Computed values

Compound & System & Functional & Driving force to decompose in water at pH 14 and 1 V [eV per atom] & Share of its atoms other than O and H that dissolve or leave as gas at pH 14 and 1 V [%] & Volume of the solids with oxygen that it turns into at pH 14 and 1 V, over its own & Log10 of its solubility in mol/kg at pH 14 and 1 V \\
\hline
calcium scandium silicate garnet & pH: 14, window: concentration & a Pourbaix diagram (r²SCAN, with tabulated energies of ions and oxides) & 0.00 & 0.0 & 0.0 & -6.6 \\